DFT results

ordered ZnHf0.5Ti0.5N2 in P2/m, #10; HSE; computed energy band gap: 1.84 eV
TeO3 in R-3c, -4.5% biaxial strain in the (11-20) plane; GW (G0W0 from HSE06); computed energy band gap: 4.44 eV; vs measured: unstrained TeO3 (VF3-type rhombohedral (phase I, beta-TeO3), R-3c): band gap 3.25 eV (powder)
Al4 As4 B1 Sb1 in I-4m2, #119, shear strain of +3% between the [100] and [001] directions; DD-PBE0; computed energy band gap: 0.87 eV
ordered In0.4Al0.4Ga0.2Sb0.8As0.2 in Imm2, #44; HSE; computed energy band gap: 0.68 eV
O6 Sb1 Sc1 Sr2 in Fm-3m, #225; HSE; computed energy band gap: 5.82 eV
BaAuZn2Sn intermetallic in I4mm, #107; LAK; computed energy band gap: 0.00 eV
Ag2 Ba1 S2 Si1 Te2 in C2, #5; HISS+SOC; computed energy band gap: 2.12 eV
TaRhIr2 intermetallic in P4/mmm, #123, at the lattice parameters of TaRhNi2; HSE; computed energy band gap: 0.00 eV
Ca2LuS3 in P-3m1; HSE; computed energy band gap: 0.00 eV
B2 FeSi, biaxial ε_∥ = +2%, (001) plane; HSE; computed energy band gap: 0.00 eV; vs measured: unstrained FeSi (cubic, P213): band gap 0.06 eV (single crystal, electrical resistivity)
Ga3Al2N3P2 in R3m, on the lattice of Ga3Al2N3As2; DFT-LDA; computed energy band gap: 0.00 eV
Hf2CoPdGe2 in P3m1; HSE; computed energy band gap: 0.00 eV